r2SCAN meta-GGA gives rock-salt sodium chloride a formation energy of -2.1 eV atom⁻¹. In the lab, it shows a formation enthalpy of -411 kJ/mol (298 K, thermochemical table).

SevenNet-l3i5 (machine-learned potential) gives HZO (space group Pc) a formation energy of -3.4 eV atom⁻¹.

revPBE predicts that MgO<sub>6</sub>Si<sub>2</sub>Zn (space group P2/m) (2/2 SL) (remark: doubtful: it relaxed to a cell whose proportions differ from the given one's by over 8%) has a formation energy of -2.1 eV atom⁻¹.

SevenNet-0 (machine-learned potential) gives Al<sub>2</sub>As<sub>2</sub>In<sub>2</sub>PSb (space group Pmm2) (1/1 SL) a formation energy of -0.3 eV atom⁻¹.

MEAM (force field) gives MnCo2Ni (space group P3m1) a bulk modulus B<sub>0</sub> of 185 GPa.

rev-vdW-DF2 predicts that a nanosheet of lead bromide (bilayer, parallel stacking, Br over Pb) has a CBM depth below vacuum of 4.5 eV.

MACE-MPA-0 (machine-learned potential) predicts that HfMoN<sub>4</sub>Zr<sub>2</sub> (space group Cm) has a mean atomic volume of 12 Å³ per atom.

PET-MAD-S 1.6 (machine-learned potential) gives AsMg<sub>2</sub>Na<sub>2</sub>Sb (space group Pmma) (1/1 SL) a formation energy of -0.7 eV atom⁻¹.